{"formula": "NiFeB2", "sg": "Pmn21", "xc": "PBE", "lattice constant a [Å]": 3.074, "lattice constant b [Å]": 5.196, "lattice constant c [Å]": 3.960}
{"formula": "ZnS", "case": "(10-10)-oriented film, thickness ≈ 13 Å", "xc": "PBE", "lattice constant a [Å]": 3.846, "lattice constant b [Å]": 6.307, "mean distance to the nearest neighbour [Å]": 2.311, "height between the outermost atoms [Å]": 11.43}
{"formula": "Bi4Se3Te3", "sg": "Cm", "case": "Si substitutional on Bi (Si_Bi) (site 3 of 4), sublattice concentration 1/12", "xc": "rVV10", "lattice constant a [Å]": 7.479, "lattice constant b [Å]": 4.317, "lattice constant c [Å]": 20.23, "mean distance from the doped site to its 6 nearest neighbours [Å]": 2.986, "change in volume per atom [%]": -1.601}
{"formula": "PtNiGeSi", "sg": "Pmn21", "xc": "PBEsol", "lattice constant a [Å]": 3.554, "lattice constant b [Å]": 5.428, "lattice constant c [Å]": 5.863, "density [g/cm³]": 10.41, "mean distance to the nearest neighbour [Å]": 2.369, "shortest distance between two atoms [Å]": 2.333}
{"formula": "HfVSi4", "sg": "Amm2", "xc": "PBE", "lattice constant a [Å]": 3.605, "lattice constant b [Å]": 3.567, "lattice constant c [Å]": 13.80, "density [g/cm³]": 6.399, "mean distance to the nearest neighbour [Å]": 2.521, "shortest distance between two atoms [Å]": 2.401}
{"formula": "Sn5MgO6", "sg": "Pm", "xc": "PBE+D3(BJ)", "lattice constant a [Å]": 6.060, "lattice constant b [Å]": 3.875, "lattice constant c [Å]": 8.983, "density [g/cm³]": 5.659, "mean distance to the nearest neighbour [Å]": 2.146, "β of the conventional cell [°]": 96.83}
{"formula": "AuCuSn2", "sg": "Imm2", "xc": "PBE", "lattice constant a [Å]": 4.341, "lattice constant b [Å]": 10.69, "lattice constant c [Å]": 7.452, "density [g/cm³]": 9.561, "mean distance to the nearest neighbour [Å]": 2.689, "shortest distance between two atoms [Å]": 2.517}
{"formula": "InAuGe2N4", "sg": "I-4", "case": "Zn substitutional on In (Zn_In), sublattice concentration 1/4", "xc": "PBEsol", "lattice constant a [Å]": 4.816, "lattice constant c [Å]": 8.784, "mean distance from the doped site to its 4 nearest neighbours [Å]": 2.117, "change in volume per atom [%]": -1.039}
{"formula": "β-AgMgSb", "sg": "P4/nmm", "xc": "PBE", "lattice constant a [Å]": 4.455, "lattice constant c [Å]": 6.895, "density [g/cm³]": 6.162, "mean distance to the nearest neighbour [Å]": 2.929, "shortest distance between two atoms [Å]": 2.903}
{"formula": "Zr2SnBaO6", "sg": "Pmm2", "case": "Bi substitutional on Sn (Bi_Sn), sublattice concentration 1/4", "xc": "r2SCAN", "lattice constant a [Å]": 4.186, "lattice constant b [Å]": 8.377, "lattice constant c [Å]": 4.232, "mean distance from the doped site to its 4 nearest neighbours [Å]": 2.464, "change in volume per atom [%]": 0.505}
{"formula": "In4P3As", "sg": "I-42m", "case": "Ge substitutional on P (Ge_P) (site 1 of 2), sublattice concentration 1/12", "xc": "r2SCAN", "lattice constant a [Å]": 5.938, "lattice constant c [Å]": 12.06, "mean distance from the doped site to its 4 nearest neighbours [Å]": 2.613, "change in volume per atom [%]": 0.735}
{"formula": "NbTa4N5", "sg": "P-6m2", "case": "Mo substitutional on Nb (Mo_Nb), sublattice concentration 1/4", "xc": "r2SCAN", "lattice constant a [Å]": 2.936, "lattice constant c [Å]": 14.39, "mean distance from the doped site to its 6 nearest neighbours [Å]": 2.218, "change in volume per atom [%]": -0.401}
{"formula": "stannite SnHgCu2Se4", "sg": "I-42m", "case": "Mn substitutional on Cu (Mn_Cu), dopant: Mn, 12.5%", "xc": "r2SCAN", "lattice constant a [Å]": 5.911, "lattice constant c [Å]": 11.53, "mean distance from the doped site to its 4 nearest neighbours [Å]": 2.537, "change in volume per atom [%]": 2.018}
{"formula": "Sc2YN3", "sg": "P-3m1", "xc": "PBE", "lattice constant a [Å]": 3.289, "lattice constant c [Å]": 16.10}
{"formula": "TiSi3O8", "sg": "Immm", "case": "As substituting for O (site 2 of 3), 1 in 24", "xc": "PBEsol", "lattice constant a [Å]": 5.474, "lattice constant b [Å]": 5.992, "lattice constant c [Å]": 7.423, "mean distance from the doped site to its 3 nearest neighbours [Å]": 2.331, "change in volume per atom [%]": 19.38}
{"formula": "MoTiS4", "sg": "P-6m2", "case": "In substitutional on Ti (In_Ti), sublattice concentration 1/4", "xc": "r²SCAN+D3(BJ)", "lattice constant a [Å]": 3.268, "lattice constant c [Å]": 12.18, "mean distance from the doped site to its 6 nearest neighbours [Å]": 2.560, "change in volume per atom [%]": 1.900}
{"formula": "ScInN2", "sg": "P3m1", "xc": "PBEsol", "lattice constant a [Å]": 3.597, "lattice constant c [Å]": 15.52, "density [g/cm³]": 5.381, "mean distance to the nearest neighbour [Å]": 2.108, "mean distance from In to its 4 nearest neighbours [Å]": 2.166}
{"formula": "insoluble anhydrite (CaSO4)", "xc": "r2SCAN", "lattice constant a [Å]": 6.998, "lattice constant b [Å]": 6.209, "lattice constant c [Å]": 7.009, "density [g/cm³]": 2.969, "mean distance to the nearest neighbour [Å]": 1.621, "shortest distance between two atoms [Å]": 1.475, "observed": "a = 6.992, b = 6.24, c = 6.999 Å (diffraction, on the paper's own axes), density = 2.9 g/cm³ (anhydrite, specific gravity)"}
{"formula": "CuPtHf2", "sg": "P4/mmm", "xc": "PBE", "lattice constant a [Å]": 3.309, "lattice constant c [Å]": 6.494, "density [g/cm³]": 14.38, "mean distance to the nearest neighbour [Å]": 2.838, "shortest distance between two atoms [Å]": 2.828}
{"formula": "Sn2Si4C3Ge3", "sg": "Pmm2", "xc": "PBEsol", "lattice constant a [Å]": 3.620, "lattice constant b [Å]": 11.13, "lattice constant c [Å]": 5.084}
{"formula": "In2GaAs3", "sg": "P3m1", "case": "Te substituting for As (site 3 of 6), 5.56% Te", "xc": "PBE", "lattice constant a [Å]": 4.319, "lattice constant c [Å]": 20.95, "mean distance from the doped site to its 4 nearest neighbours [Å]": 2.906, "change in volume per atom [%]": 2.172}
{"formula": "ZrTiSe3Te", "sg": "Pm", "case": "Hf substituting for Ti, 1 in 4", "xc": "r²SCAN+D3(BJ)", "lattice constant a [Å]": 6.338, "lattice constant b [Å]": 3.726, "lattice constant c [Å]": 6.496, "mean distance from the doped site to its 6 nearest neighbours [Å]": 2.692, "change in volume per atom [%]": 1.902}
{"formula": "WMoS2Se2", "sg": "P-3m1", "xc": "PBE+D3(BJ)", "lattice constant a [Å]": 3.212, "lattice constant c [Å]": 24.86}
{"formula": "Ge7Si", "sg": "R3", "case": "In substituting for Si, 1 in 4", "xc": "PBEsol", "lattice constant a [Å]": 9.839, "lattice constant c [Å]": 5.957, "mean distance from the doped site to its 4 nearest neighbours [Å]": 2.672, "change in volume per atom [%]": 1.215}